Simulation summary

Formula; Space group; System; Theory; Remark; Result; experiment
ordered In₀.₇₅Ga₀.₂₅Se₀.₅S₀.₅; No. 156; Sn_In (next to 1 In and 3 S), 1 of 12 replaced; r2SCAN+D3(BJ); doubtful: the moment doesn't fit the electron count, so bands are partly filled on this k-mesh; "calculated largest spacing between adjacent energy levels near the Fermi level 0.401 eV; calculated ε(lowest unoccupied) − ε(highest occupied) 0.000 eV"; -
ordered Mg₀.₅Cd₀.₅GeAs₂; No. 82; Ge_Mg[0], 32-atom host supercell, chemical potentials taken from the elemental phases; PET-OMAD-S+D3(BJ) (machine-learned potential); -; energy of formation 1.55 eV; -
tetragonal SrSi₂ (110); -; 6.3 Å thick layer; PBE+D4; doubtful: it includes the strain energy of another functional's geometry; γ_surf 0.82 J/m²; -
ZrTaC₂ (110); No. 123; 6.9 Å thick layer; LDA; doubtful: it includes the strain energy of another functional's geometry; γ_surf 1.83 J/m²; -
BiSbSe3; R3m; -; PBE+D3(BJ); -; formation energy from the elements -0.33 eV per atom; -
TiNbRu₄Al₂; No. 123; Ga_Al (site 1 of 2), 1 of 8 replaced; r2SCAN; -; DOS within ~0.4 eV of EF 0.605 states/eV per atom; -
HfTa₃Se₇O; No. 25; -; LDA; doubtful: it includes the strain energy of another functional's geometry; mixing energy relative to HfTa₃O₈ and HfTa₃Se₈ in the Pmmm structure 79.52 meV atom⁻¹; -
CsRbSnI₆; No. 216; Te_I, 16.7% Te doping; PBE; doubtful: the moment doesn't fit the electron count, so bands are partly filled on this k-mesh; "total spin magnetic moment of the cell 0.823 μ_B; largest atomic spin magnetic moment 0.278 μ_B"; -
ordered CoGe₀.₅Si₀.₅; No. 12; -; PBE; -; "lattice parameter a 11.71 angstrom; cell length b 3.618 angstrom; c 4.900 angstrom; density ρ 7.087 g/cm^3; mean nearest-neighbor separation 2.344 angstrom; conventional-cell β 99.11 °"; -
ordered SnSe₀.₅Te₀.₅ (112̄0); No. 166; 8.6 Å thick layer; HSE06; -; valence band maximum below the vacuum level 4.70 eV; -
B₆N₃SbP₂; No. 157; -; PET-OMAD-S (machine-learned potential); -; "isotropic shear modulus μ (Hill approximation) 101.2 GPa; E_Hill 258.4 GPa; highest zone-center phonon frequency of the computed cell 941.0 cm-1"; -
NbSiC₂ (112̄0); No. 186; 4.8 Å thick layer; PBE; -; work function φ 4.04 eV; -
InGa₅N₆; No. 156; V_Ga[0] (site 2 of 5), 36-atom host supercell, chemical potentials taken from the elemental phases; PBEsol; doubtful: it includes the strain energy of another functional's geometry; energy of formation 7.75 eV; -
MgZnO2; Pmmn; -; MACE-MPA-0 (machine-learned potential); -; formation energy from the elements -2.13 eV per atom; -
Pb2ZrTiO6; Pm; neutral H interstitial, 30-atom cell; r2SCAN; -; maximum change in position of a host atom 0.270 angstrom; -
LaCuGe (112̄0); No. 194; 4.3 Å thick layer; PBE; -; valence band maximum below the vacuum level 3.18 eV; -
ordered PbS₀.₅Se₀.₂₅Te₀.₂₅; No. 160; -; PBE; -; "lattice parameter a 4.381 angstrom; c 42.97 angstrom; density ρ 7.668 g/cm^3; mean nearest-neighbor separation 3.070 angstrom; minimum distance between any two atoms 3.024 angstrom"; -
ZrTa (010); No. 65; 7.2 Å thick layer; PBE; doubtful: it includes the strain energy of another functional's geometry; γ_surf 1.61 J/m²; -
BiSbSe₂Te; No. 160; two-dimensional structure, 1-layer slab; HSE06@PBE; -; calculated minimum direct band gap 1.806 eV; bulk BiSbSe2Te (tetradymite solid solution, R-3m): band gap = 0.3 eV (77 K, scanning tunneling spectroscopy)
RuFe2Ni; P4/mmm; (110) surface, 8.4 Å film; PBE; -; total magnetic moment per atom 1.80 μB per atom; -
TaNb2HfC3; R3m; neutral Hf vacancy, 28-atom cell; PBE; -; DOS within ~0.4 eV of EF 0.413 states/eV per atom; -
W₆Mo (112̄0); No. 148; 6.0 Å thick layer; PW91; -; work function φ 4.08 eV; -
Nb₃Mn₈Al; No. 156; -; PBE; -; total magnetic moment per atom 0.09 μB per atom; -
hexagonal LaCl₃; -; -; PET-OMat-S+D3(BJ) (machine-learned potential); -; formation energy from the elements -2.76 eV per atom; formation enthalpy = -1071 kJ/mol (hexagonal)